Computed values

HSE06 predicts that SnBeSe2 (P63mc) has a calculated direct band gap of 1.974 eV.
HSE06 gives NaAuPbSe2 (P2/c) a calculated direct band gap of 2.331 eV.
HSE06 gives In6GaP4As3 (R3m) a calculated direct band gap of 0.802 eV.
DD-PBE0 gives the potassium silver fluoride KAgF2 (P6_3/mmc) (+3% biaxial (11-20) strain at constant perpendicular cell length) a calculated direct band gap of 6.463 eV.
PBEsol gives Rb2ZnGeS4 (I-42m) a calculated direct band gap of 2.752 eV.
evGW0@r2SCAN gives AlSb (F-43m) a calculated direct band gap of 2.606 eV. When it is measured, the smallest direct gap is 2.22 eV (300 K, optical).
r2SCAN0 predicts that Ca4N2ClI (P-6m2) has a calculated direct band gap of 4.568 eV.
TASK predicts that barium aluminum niobate (Ba2AlNbO6) (Fm-3m) (fixed Ba2AlBiO6 cell) has a calculated direct band gap of 3.924 eV.
M06-SX predicts that the sodium gallium iodide NaGaI4 (I-4) has a calculated direct band gap of 4.388 eV.
mTASK gives SrInAlTeSe3 (Aem2) a calculated direct band gap of 2.574 eV.
HSE06 gives Ge2Sn4Se5Te (P3m1) ((11-20)-plane biaxial strain: -1.5%) a calculated direct band gap of 0.405 eV.
r²SCAN gives HgZn4SSe4 (R3m) a calculated direct band gap of 0.694 eV.
PBE0 gives GeSb2Se4 (R-3m) (-0.75% uniaxial strain parallel to [0001]) a calculated direct band gap of 0.914 eV.
B3PW91 predicts that Ba2SSe (P4/mmm) has a calculated direct band gap of 3.375 eV.
PBEsol gives aluminium niobate (AlNbO4) (P2_1/c) (fixed ScNbO4 cell) a calculated direct band gap of 1.802 eV.
HSE06 gives RbTlCuAuI4 (C2) (+1% strain along [100], no Poisson relaxation) a calculated direct band gap of 3.752 eV, an elastic strain energy of 0.218 meV atom⁻¹ and an applied uniaxial stress (σ > 0 for tension) of 0.148 GPa.
B1WC gives BaSb2B2O7 (R32) a calculated direct band gap of 4.075 eV.
HSE06 predicts that strontium carbonate (SrCO3) (R3m) (+0.75% uniaxial strain parallel to [0001]) has a calculated direct band gap of 6.438 eV, an elastic strain energy of 0.009 meV atom⁻¹ and an applied uniaxial stress (σ > 0 for tension) of 0.339 GPa.
evGW0@r2SCAN predicts that SrZnOTe (P6_3mc) has a calculated direct band gap of 3.356 eV.
HSE06 gives Ca2SSe (P4/mmm) ((001)-plane biaxial strain: +1.5%) a calculated direct band gap of 3.262 eV.
LMBJ predicts that Al3B2As5 (Imm2) ((100)-plane biaxial strain: -3%) has a calculated direct band gap of 1.238 eV.
GW (G0W0@r2SCAN) predicts that K4H2ClBr (P2/m) has a calculated direct band gap of 6.461 eV.
HISS+SOC predicts that NaBiOTe (P4/nmm) has a calculated direct band gap of 0.971 eV and an orientationally averaged effective hole mass (harmonic average) of 0.482 m_0.
AM05 gives Y3CuSnS7 (P63) a calculated direct band gap of 1.534 eV.
HSE06 predicts that MgZn5S4Se2 (P3m1) (+2% biaxial strain in the (0001) plane) has a calculated direct band gap of 2.734 eV.
DD-RSH-CAM predicts that In2Al4P5As (P3m1) has a calculated direct band gap of 2.618 eV.
r2SCAN0 gives the beryllium zinc telluride BeZnTe2 (R3m) ((0001)-plane biaxial strain: +2.4%) a calculated direct band gap of 3.670 eV.
HSE06 predicts that Li2TiF6 (P-31m) (+2.25% shear strain between [0001] and [1-100]) has a calculated direct band gap of 6.975 eV.
r2SCAN+D3(BJ)-ATM gives Li2O (P42/mnm) a calculated direct band gap of 4.282 eV.
DD-r2SCANH gives CsCaAt3 (P6_3/mmc) a calculated direct band gap of 4.757 eV.
HSE06 predicts that ScZnPO (R-3m) has a calculated direct band gap of 1.670 eV.
r²SCAN predicts that 3R beta-CuCNS has a calculated direct band gap of 2.807 eV. When CuCNS (rhombohedral beta-CuCNS, R3m) is measured, the smallest direct gap is 3.84 eV (film, UV-vis absorption).